LDA predicts that In₄GaAlP₆ (Pm, no. 6) (-1.5% uniaxial strain along [100]) has a calculated Eg^dir of 0.760 eV. HSE06 predicts that CdSiCS (P3m1) (-0.5% uniaxial strain along [0001]) has a calculated Eg^dir of 1.967 eV. AM05 predicts that Al2PAs (R3m) has a calculated Eg^dir of 2.102 eV. HSE03 predicts that rutile titanium dioxide (P4₂/mnm, no. 136) has a calculated Eg^dir of 3.032 eV. Measurements on it find a smallest direct gap of 3.2 eV (rutile). HSE06@PBE gives SnGeSi₈C₁₀ (Pm, no. 6) (+5.4% shear strain between [001] and [010]) a calculated Eg^dir of 2.016 eV. HSE06 predicts that ordered Sc₀.₅Al₀.₅N (P4/mmm, no. 123) (+2.4% biaxial strain in the (100) plane) has a calculated Eg^dir of 1.747 eV. PBE gives GaAl₂N₃ (P3m1, no. 156) (-1% biaxial strain in the (0001) plane) a calculated Eg^dir of 2.808 eV. In the lab, GaAl2N3 (alloy, P63mc) shows a band gap of 4.87 eV (film, optical transmittance and reflectance). PBE gives WSSe (P3̄m1, no. 164) (+3% biaxial strain in the (0001) plane, other dimensions held) a calculated Eg^dir of 1.373 eV. As measured, WSSe (alloy, P63/mmc) has an optical gap of 1.77 eV (1 layer, micro-photoluminescence peak).